monoclinic C6H3N5 (P21/c, no. 14) by r2SCAN+rVV10 => volume per atom 10.9 A^3/atom; vs observed: volume 11.39 Å³/atom (100 K, diffraction)
tetragonal Cs2AgCuF6 (I4/mmm, no. 139) by HSE06 => computed E_gap 1.67 eV
monoclinic C6H8N6 (C2/c, no. 15) by HSE06 => computed E_gap 4.60 eV
tetragonal ZrTi4In3 (P4/mmm, no. 123) by r2SCAN => magnetic moment per atom 0.00 μ_B/atom
C11H9ClO4 (P21) by HSE06 => computed smallest direct gap 2.93 eV, computed band gap with SOC 2.93 eV
Ba8Bi3Sb2 (Cmmm) by r2SCAN+rVV10 => maximum ρλ over the transport axes 165 ×10⁻¹⁶ Ω m², transport spin polarization 76 %
Cu4Au4Al3 (I4/mmm) by r2SCAN => CIELAB lightness L* 86, redness (a*) 5, CIELAB b* 11, CIE 1976 a,b chroma 12
tetragonal Ta5Cr4Ru (P4/mmm, no. 123) by r2SCAN => CIELAB lightness L* 78, redness (a*) 0.00, CIELAB b* -1, CIE 1976 a,b chroma 1
monoclinic ordered Ba0.5Ca0.5N2 (C2, no. 5) by r2SCAN => bulk modulus B 56 GPa
monoclinic SrCaZn2As3 (C2/m, no. 12) by r2SCAN => r2SCAN gap without SOC 0.51 eV
triclinic TiV3O8 (P1, no. 1) by r2SCAN+U => Pugh's ductility index (B/G) 2.73, longitudinal wave velocity 8.01 km s⁻¹, shear sound velocity 3.97 km s⁻¹, Debye sound velocity vD 4.46 km s⁻¹, Debye temperature 587 K, glass limit of κ_lat 1.7 W/(m K)
hexagonal Y10Bi3Sb3 (P-62m, no. 189) by r2SCAN+rVV10 (remark: metallic, and in good metals electrons carry most of the heat) => Pugh's ductility index (B/G) 1.72, longitudinal wave velocity 4.17 km s⁻¹, shear sound velocity 2.38 km s⁻¹, Debye sound velocity vD 2.65 km s⁻¹, Debye temperature 260 K, glass limit of κ_lat 0.54 W/(m K)
orthorhombic La6Ir3O (Cmc21, no. 36) by r2SCAN => nearest-neighbour bond length d(La–O) 2.39 Å, nearest-neighbour bond length d(La–Ir) 2.83 Å
CaIn2P2 (R-3m) by r2SCAN+rVV10 => nearest-neighbour bond length d(In–P) 2.61 Å, nearest-neighbour bond length d(Ca–P) 2.93 Å
orthorhombic Ba3Zn3Al (Cmcm, no. 63) by r2SCAN => CIELAB lightness L* 81, redness (a*) -2, CIELAB b* 10, CIE 1976 a,b chroma 10
Cu2VO3(AsO4) (Cm) by r2SCAN+U => computed smallest direct gap 2.25 eV